DFT results

AM05 predicts that CsCl-type CoGa (+0.75% biaxial strain in the (111) plane) has a volume of 11.5 Å³ per atom. As measured, unstrained CoGa (Pm-3m) has a volume of 11.98 Å³/atom (diffraction). HSE12s predicts that Cl (elemental chlorine) [Pbca, #61] has a theoretical band gap of 4.28 eV. DFT-r2SCAN predicts that NbNi$_{2}$ [P6$_{3}$/mmc, #194] (-2% biaxial strain in the (0001) plane) has a strain normal to the (0001) plane of 1.536 %. DFT-HSE06 predicts that rocksalt potassium bromide has a theoretical band gap of 5.54 eV. In the lab, it shows a band gap of 7.4 eV. r2SCAN+rVV10 predicts that HfPtS$_{4}$ [P2/m, #10] has a mean distance from the Hf site to its 6 nearest neighbours of 2.533 Å. AM05 gives FeCoPtMn$_{5}$ [Pmm2, #25] (on the lattice of FeCoPtNi5) (remark: doubtful) a magnetic moment of 0.31 μB per atom. vdW-DF-cx gives TiIrCoCu [F-43m, #216] a theoretical band gap of 0.00 eV. PET-OMAD-S (machine-learned potential) predicts that Sn$_{4}$Si$_{7}$C [Pm, #6] (+2% biaxial strain in the (010) plane) has an energy relative to the unstrained cell of 7.249 meV/atom and a mean in-plane stress, positive in tension of 2.608 GPa. DFT-HSE06 gives 6H-Ba$_{4}$Ta$_{2}$O$_{9}$ [P6$_{3}$/m, #176] (-1.2% uniaxial strain along [1-100]) a theoretical smallest direct gap of 5.632 eV, an energy relative to the unstrained cell of 0.975 meV/atom and a uniaxial stress, positive in tension of -1.268 GPa. LAK predicts that Co3N [P6322] (no spin) (remark: doubtful: it includes the strain energy of another functional's geometry) has an energy relative to the ferromagnetic start of 348.4 meV per Co atom. DFT-PBEsol predicts that LaPd$_{2}$Zn$_{2}$ [I4/mmm, #139] has a volume of 18.9 Å³ per atom. rVV10 gives C$_{18}$H$_{10}$Cl$_{2}$O$_{2}$Se$_{2}$ [P-1, #2] (remark: doubtful) an electron effective mass of 5.25 electron masses. DFT-PBEsol predicts that L12 FePd$_{3}$ (spins alternating (001) planes) has a volume of 14.0 Å³ per atom. DFT-r2SCAN predicts that MgNiGaO4 [Imma] (+1% biaxial strain in the (100) plane) has a longest distance from Mg to its first shell of neighbours of 2.048 Å and a strain normal to the (100) plane of -0.757 %. optB88-vdW predicts that corundum-type V2O3 [R-3c] (+1.12% shear strain between [0001] and [11-20]) has a density of states within about 0.2 eV of the Fermi level of 0.886 states/eV per atom, a spin polarisation near the Fermi level of 71.85 % and a largest spin moment on one atom of 1.822 μB. Experimentally, unstrained V2O3 (R-3c) has an ordered moment of 1.2 μB (for V). PET-OMat-S (machine-learned potential) predicts that LaYAl$_{2}$ [P4/mmm, #123] has a lowest optical phonon at the zone centre (negative if imaginary) of 92.65 cm⁻¹. MACE-MPA-0 (machine-learned potential) gives LuScTa$_{2}$O$_{8}$ [P2, #3] a shear modulus (Hill average) of 64.02 GPa, a Young's modulus (Hill average) of 169.3 GPa, a Poisson's ratio (Hill average) of 0.322, a longitudinal speed of sound in a polycrystal of 5.534 km/s, a transverse speed of sound in a polycrystal of 2.834 km/s and an elastic Debye temperature of 409.2 K. DFT-HSE06 predicts that Sr$_{2}$CdGeN [P2$_{1}$/m, #11] (-3% biaxial strain in the (001) plane, other dimensions held) has a theoretical band gap of 0.00 eV. DFT-HSE06 gives ordered Ta$_{0.625}$Nb$_{0.375}$N [Amm2, #38] a density of states within about 0.4 eV of the Fermi level of 0.122 states/eV per atom. r2SCAN50 predicts that C10H10Ru [Pnma] has a theoretical smallest direct gap of 8.440 eV. HISS gives CoPt$_{4}$Zn [P4/mmm, #123] a density of states within about 0.2 eV of the Fermi level of 0.291 states/eV per atom, a spin polarisation near the Fermi level of -5.55 % and a largest spin moment on one atom of 2.440 μB. HSE06+D3 predicts that Bi$_{4}$Te$_{4}$SeS [P2/m, #10] (-1.5% uniaxial strain along [010]) has a theoretical smallest direct gap of 0.772 eV, an energy relative to the unstrained cell of 1.481 meV/atom and a uniaxial stress, positive in tension of -0.974 GPa. MACE-MPA-0 (machine-learned potential) predicts that Ba$_{3}$Co [Cmmm, #65] (remark: without LO-TO splitting) has a highest zone-center phonon of 110 cm⁻¹. DFT-r2SCAN predicts that Ba$_{5}$Bi$_{2}$OS [P4/mmm, #123] has a theoretical smallest direct gap of 0.828 eV. PET-OMat-S (machine-learned potential) predicts that PdTe [Fm-3m] (remark: without LO-TO splitting) has a highest zone-center phonon of 129 cm⁻¹. EAM (force field) gives Fe$_{9}$Co$_{2}$Pt [P4/mmm, #123] (remark: without LO-TO splitting) a highest zone-center phonon of 323 cm⁻¹. SCC-DFTB+LJ (tight binding) gives C$_{18}$H$_{12}$N$_{2}$S$_{2}$ [C2, #5] (remark: doubtful) an electron effective mass of 7.35 electron masses. LDA (VWN) predicts that LaClAt$_{2}$ [R3m, #160] has a theoretical smallest direct gap of 1.939 eV. DFT-PBEsol gives Cd$_{6}$S$_{2}$SeTe$_{3}$ [P3m1, #156] (-1% uniaxial strain along [0001]) an energy relative to the unstrained cell of 0.610 meV/atom and a uniaxial stress, positive in tension of -0.566 GPa. PET-OMat-S (machine-learned potential) gives Zn$_{2}$Cd$_{2}$S$_{2}$SeTe [Amm2, #38] a volume of 26.2 Å³ per atom. DFT-r2SCAN gives In5GaN2As4 [Cm] (-3% biaxial strain in the (010) plane, other dimensions held) a mean distance to the nearest neighbour of 2.288 Å, a shortest distance from As to its first shell of neighbours of 2.467 Å and a longest distance from As to its first shell of neighbours of 2.733 Å. DFT-PBEsol gives Ti$_{4}$Al$_{3}$ [P6/mmm, #191] (+1% uniaxial strain along [11-20]) a density of states within about 0.2 eV of the Fermi level of 0.598 states/eV per atom, an energy relative to the unstrained cell of 1.207 meV/atom and a uniaxial stress, positive in tension of 2.389 GPa.